Computed values

1. ZrSeHI, 2D form, two layers, turned 180°, Se over I: HSEsol (remark: doubtful) electron affinity 2.41 eV
2. 3R-tantalum disulfide: r2SCAN+D3(BJ) V/N 19.4 Å^3/atom; vs experiment: TaS2 (Fmm2): volume = 35.06 Å³/atom (diffraction)
3. TaBaO₃ (Pm3̄m): r2SCAN electronic density of states near the Fermi level (within about 0.4 eV) 0.234 states/eV per atom
4. NaLiTi2S4 (P2/m), 1 + 1 superlattice: RPA@r2SCAN formation enthalpy -1.62 eV per atom
5. InPtTi (P6₃/mmc): LDA electronic density of states near the Fermi level (within about 0.4 eV) 0.766 states/eV per atom
6. Zr₂TiHfS₂Se₆ (Pm), 1 + 1 superlattice: r2SCAN+D3(BJ) formation enthalpy -1.57 eV per atom
7. SnSiC (I-4m2): HSE06 (remark: doubtful: it includes the strain energy of another functional's geometry) formation enthalpy 0.69 eV per atom
8. Sn₂Sr₃Ba₃O₂ (R3̄m), 1 + 1 superlattice: MACE-MPA-0 (machine-learned potential) shear modulus (VRH average) 30.92 GPa, Hill-averaged Young's modulus 75.49 GPa, Poisson's ratio (Voigt–Reuss–Hill average) 0.221, longitudinal sound speed in the polycrystalline material 4.086 km s⁻¹, speed of sound (shear waves, polycrystal) 2.446 km s⁻¹, θ_D from the mean sound velocity 258.3 K